Task: estimate the PBEsol result for L12 CrPt3 (Pm-3m).
Answer: magnetic moment 0.65 μ_B/atom
Experimentally, it has a net moment of 0.63 μB/atom (from the magnetisation, on an annealed alloy).